revPBE+D3 run on bismuth tellurium iodide (space group P3m1) (remark: without LO-TO splitting) finished: top zone-centre optical mode = 154 cm-1 [measured: highest zone-centre phonon 150 cm⁻¹ (trigonal layered ambient-pressure phase, single crystal, polarised Raman spectroscopy)]
PET-OMat, harmonic, on a structure that the potential relaxed and DFT didn't run on AlTi4N3 (space group P63/mmc) (remark: without LO-TO splitting) finished: top zone-centre optical mode = 573 cm-1 [measured: highest zone-centre phonon 592 cm⁻¹ (300 K, Raman scattering)]
AM05 run on double perovskite barium magnesium tungstate (space group Fm-3m) (remark: without LO-TO splitting) finished: top zone-centre optical mode = 805 cm-1 [measured: highest zone-centre phonon 812 cm⁻¹ (powder, Raman)]
revPBE run on spinel zinc cobaltite (remark: without LO-TO splitting) finished: top zone-centre optical mode = 659 cm-1 [measured: ZnCo2O4 (spinel, Fd-3m): highest zone-centre phonon 686.31 cm⁻¹ (A1g, highest Raman mode, cation-disordered electrodeposited film, Raman spectroscopy)]
r2SCANh run on rock-salt RbI (space group Fm-3m) (remark: without LO-TO splitting) finished: top zone-centre optical mode = 74 cm-1 [measured: RbI (Fm-3m): highest zone-centre phonon 76 cm⁻¹ (film, far-infrared transmission)]
revPBE run on CsCl-type caesium bromide (remark: without LO-TO splitting) finished: top zone-centre optical mode = 39 cm-1 [measured: highest zone-centre phonon 76.39 cm⁻¹ (measured phonon dispersion)]
optB86b-vdW run on beta-lead difluoride (remark: without LO-TO splitting) finished: top zone-centre optical mode = 249 cm-1 [measured: highest zone-centre phonon 257 cm⁻¹ (300 K, Raman scattering)]
DFT (PBE) run on tetrapotassium hexaniobate (space group Pna2_1) (remark: without LO-TO splitting) finished: top zone-centre optical mode = 886 cm-1
PBEsol, harmonic, on the crystal relaxed again in that run on zinc-blende BP (space group F-43m) (remark: without LO-TO splitting) finished: top zone-centre optical mode = 811 cm-1 [measured: highest zone-centre phonon 794 cm⁻¹ (zinc blende, 300 K, Raman scattering)]
r2SCANh run on MgFe2O4 (space group Imma) (remark: without LO-TO splitting) finished: top zone-centre optical mode = 713 cm-1
RPBE run on indium(II) telluride (space group Fm-3m) (remark: without LO-TO splitting) finished: top zone-centre optical mode = 68 cm-1
MS2 run on zirconium trisulphide (space group P2_1/m) (remark: without LO-TO splitting) finished: top zone-centre optical mode = 525 cm-1 [measured: highest zone-centre phonon 525 cm⁻¹ (Raman)]